PBE run on ordered ZnSe₀.₂₅Te₀.₇₅ (Amm2) (remark: doubtful: it includes the strain energy of another functional's geometry) finished: energy of formation = -0.50 eV/atom
PBEsol run on Ta₂NbAsO₁₀ (Amm2) (remark: doubtful: it includes the strain energy of another functional's geometry) finished: energy of formation = -2.31 eV/atom
PBEsol run on ordered Al₂Sn₀.₅Si₀.₅O₅ (Amm2) finished: energy of formation = -2.75 eV/atom
LDA run on Al₄B₄N₄AsP₃ (P6̄m2) finished: energy of formation = -0.50 eV/atom
LDA run on ordered LiFeSTe₀.₂₅Se₀.₇₅ (P3m1) finished: energy of formation = -0.55 eV/atom
PBEsol run on BaZrO3 (I4/mcm) finished: energy of formation = -3.43 eV/atom; vs measured: BaZrO3 (Pm-3m): formation enthalpy -1780 kJ/mol (298 K, Barin's thermochemical tables)
PET-OMat-S (machine-learned potential) run on ZnHg₈S₃Te₆ (P31m) finished: energy of formation = -0.16 eV/atom
PBE run on TiSe₂O₆ (P2₁/c) (remark: doubtful: it includes the strain energy of another functional's geometry) finished: energy of formation = -1.49 eV/atom
PBE run on La₂ScInO₆ (P2₁/c) finished: energy of formation = -3.01 eV/atom
SevenNet-l3i5 (machine-learned potential) run on In₂NAs (Pmn2₁) finished: energy of formation = 0.08 eV/atom
rev-vdW-DF2 run on MoGeSi (I4mm) (remark: doubtful: it includes the strain energy of another functional's geometry) finished: energy of formation = -0.22 eV/atom
PBE run on ordered MnSb₀.₂₅As₀.₇₅ (P6̄m2) finished: energy of formation = -0.17 eV/atom
r²SCAN+rVV10 run on MoW3Te8 (Pm) (remark: doubtful: it includes the strain energy of another functional's geometry) finished: energy of formation = -0.15 eV/atom
PBE run on AgCoNiAl₃ (P3m1) finished: energy of formation = -0.35 eV/atom
PET-OMat-S (machine-learned potential) run on CdMnTe₂ (Pmn2₁) (remark: not the ground state) finished: energy of formation = -0.29 eV/atom
PET-OMAD-S+D3(BJ) (machine-learned potential) run on BiSbSe₂Te (R3m) finished: energy of formation = -0.24 eV/atom
PBE run on RuNiAl₃ (I4mm) (remark: doubtful: it includes the strain energy of another functional's geometry) finished: energy of formation = -0.61 eV/atom
PW91 run on Rb₄PbCl₆ (R3̄c) (remark: doubtful: it includes the strain energy of another functional's geometry) finished: energy of formation = -1.82 eV/atom
r²SCAN run on ordered In₀.₅Al₁.₅O₃ (R3) finished: energy of formation = -2.88 eV/atom
LDA run on Cs2Sn2Cl3Br3 (Amm2) (remark: doubtful: it includes the strain energy of another functional's geometry) finished: energy of formation = -1.52 eV/atom
PBEsol run on TaNbCo6 (P4/mmm) (remark: doubtful: it includes the strain energy of another functional's geometry) finished: energy of formation = -0.23 eV/atom
r²SCAN run on CaMgSnPBr₃ (Pmmm) finished: energy of formation = -1.25 eV/atom
LDA run on ordered In₀.₆Ga₀.₄Te₀.₆Se₀.₄ (C2/m) (remark: doubtful: it includes the strain energy of another functional's geometry) finished: energy of formation = -0.28 eV/atom
PBEsol run on cubic germanium telluride (Fm3̄m) finished: energy of formation = -0.09 eV/atom; vs measured: GeTe (R3m): formation enthalpy -7.8 kcal/mol, or -0.169 eV/atom (298 K)